DFT results

ordered Cs0.5Li0.5I (space group #164) | DFT (r2SCAN) | formation energy: -1.62 eV per atom
AuGa3 (space group #194) | DFT (PBEsol) | atomic volume: 18.0 Å^3/atom
Ba5P4 (space group #62), +0.8% uniaxial strain along [001] | B3LYP | computed energy gap: 2.24 eV
PtCu (space group C2) | DFT (LDA) (remark: doubtful: it includes the strain energy of another functional's geometry) | energy relative to the ordered R-3m structure: 61.12 meV per atom
Cs5Sr2As3 (space group #139), +0.75% biaxial strain in the (100) plane | DFT (PBE) (remark: doubtful: the gap is so narrow that the bands may be crossed or inverted) | computed lowest direct bandgap: 0.066 eV
RbNaSe (space group #216) | DFT (r2SCAN) | softest optical mode frequency at q = 0 (negative if unstable): 101.6 cm-1 | mean electronic dielectric constant ε∞: 3.365
NiAs-type chromium antimonide | SCAN | density of states within about 0.2 eV of the Fermi energy: 0.426 states/eV per atom | mean Fermi speed: 5.134 10⁵ m/s | spin polarization around the Fermi energy: 54.65 % | maximum site-projected spin moment: 3.166 μB [measured: ordered moment 2.48 μB (for Cr, give or take 0.13, at 1.5 K, by neutron diffraction, on a single crystal)]
barium chloride (space group #62), -2.25% biaxial strain in the (100) plane, other dimensions held | DFT (PBEsol) | mean nearest-neighbour (NN) spacing: 3.028 Å | shortest Cl–neighbor distance in the first coordination shell: 2.965 Å | distance from chlorine to the furthest atom in its first coordination sphere: 3.745 Å